compound	space group	system	functional	remark	result	observed
Zr2V2C3	C2/m	interstitial C	r²SCAN	-	binding energy of one added C atom -0.06 eV; volume that one added C atom takes up 1.3 Å³; change of the cell's net moment with one C atom added 0.00 μB	-
Heusler Ir$_{2}$MnGa	-	-	the RPA on formation and cohesion (on r2SCAN's orbitals)	from α-Mn	formation energy by the RPA -0.46 eV per atom	-
Ba8AgTa7O16N8	P4mm	(011) surface	r²SCAN	-	surface energy 0.95 J/m²	-
Ta$_{2}$PdSe$_{4}$S$_{2}$	C2/m	-	r2SCAN+rVV10	-	shear modulus 23 GPa; Young's modulus 59 GPa	-
CaIr4Zn8	I4/mmm	-	r²SCAN	-	bulk modulus 134 GPa	-
chromium dioxide	Pnma	-	r2SCANh	-	theoretical least direct gap 0.62 eV; density 4.50 g/cm³; energy above competing phases 69 meV/atom	CrO2 (P42/mnm): density 4.8 g/cm³ (powder)
TiNiSi-type LaPtSn	Pnma	(101) surface plane	RPBE	-	adsorption energy of H by RPBE -0.30 eV; adsorption energy of OH by RPBE -1.30 eV; adsorption energy of H less that of OH by RPBE 1.01 eV	-
HfGe$_{2}$O$_{6}$	C2/c	-	a search for hops corrected in HSE06 (with a learned potential, which alone relaxed some or all structures)	here with no correction for the supercell's size	migration barrier for interstitial Cu along the easiest path, by HSE06 0.547 eV	-
BiSb$_{3}$S$_{6}$	P2$_{1}$/m	(10$\bar{2}$) surface plane	r2SCAN+rVV10	-	surface energy 0.30 J/m²	-
Ti3GeO8	C222	-	an optimally tuned hybrid (PBE-based, with a spin-orbit correction)	-	theoretical excess of the least direct gap over the band gap, by the optimally tuned hybrid 0.02 eV	-
Ag$_{3}$SbSe$_{4}$	Pmn2$_{1}$	-	HSE	-	magnetic moment 0.00 μB per atom	-
bismuth arsenide	R3m	(0001) surface plane	r2SCAN+D4	-	surface energy 0.45 J/m²	-
CdGaSbS	Pmn2$_{1}$	(010) surface plane	r2SCAN+rVV10	-	ionization energy 4.64 eV	-
Ti$_{3}$Cd$_{3}$O	Fd$\bar{3}$m	(111) surface plane	GGA-PBEsol	-	surface energy 0.99 J/m²	-
cadmium orthosilicate	Fddd	-	HSE	-	theoretical least direct gap 3.32 eV; theoretical band gap with spin-orbit coupling 3.21 eV	-
stannite Ag$_{2}$CdGeSe$_{4}$	I$\bar{4}$2m	(001) surface plane	r2SCAN+rVV10	may be polar	surface energy 1.03 J/m²	-
ordered Mg$_{0.5}$Zn$_{0.5}$Te	Pmn2$_{1}$	-	r2SCAN+rVV10	-	formation energy -0.77 eV per atom	-
MgV2O6	P-1	-	HSE	-	theoretical band gap 3.86 eV	-
ordered NiGe$_{0.125}$Si$_{0.875}$	P$\bar{1}$	F in an interstitial position (F$_\text{i}$)	r²SCAN	-	volume that one added F atom takes up 15.5 Å³; change of the cell's net moment with one F atom added 0.00 μB	-
cryolite-type sodium hexafluorochromate(III)	-	-	r²SCAN	-	theoretical least direct gap 3.71 eV	-
Gd$_{3}$AlN	Pm$\bar{3}$m	-	r²SCAN	-	theoretical band gap 0.00 eV	-
ordered W$_{0.75}$Mo$_{0.25}$S$_{2}$	P$\bar{6}$m2	-	r²SCAN	-	volume 19.1 Å³ per atom	-
FeSi$_{17}$N$_{24}$	Pm	-	r²SCAN	-	bulk modulus 245 GPa	-
orthorhombic strontium plumbate	-	-	HSE	-	theoretical least direct gap 1.38 eV	band gap 1.76 eV (optical)
Y$_{16}$Mo$_{15}$O$_{44}$(AsO$_{4}$)	P$\bar{1}$	-	r2SCAN+U	-	magnetic moment 0.04 μB per atom	-
Hf$_{2}$ZrN$_{2}$	P$\bar{3}$c1	-	r²SCAN	-	shear modulus 132 GPa; Young's modulus 330 GPa	-
Nb$_{3}$Rh	Pm$\bar{3}$n	(111) surface plane	r2SCAN+rVV10	-	surface energy 2.95 J/m²	-
CaNiIn$_{4}$	Pmma	(211) surface plane	r²SCAN	-	adsorption energy of whole NH3 in r2SCAN -0.99 eV	-
ordered Mg$_{0.5}$Hg$_{0.5}$Te	R3m	native Mg interstitial (Mg$_\text{i}$)	a hydrogen-like model (on r2SCAN+rVV10's band mass)	a hydrogen-like estimate	defect's donor level, below the conduction-band bottom 0.01 eV; defect's deepest level, from the nearer band edge 0.03 eV	-
Sc$_{3}$MgCo$_{2}$	P4/mmm	-	r²SCAN	-	volume 18.4 Å³ per atom	-
V$_{20}$Si$_{4}$C$_{7}$P	Cmm2	(101) surface plane	r²SCAN	-	surface energy 2.86 J/m²	-
Li4MgHg	P-3m1	(10-10) surface	r²SCAN	-	work function 3.01 eV	-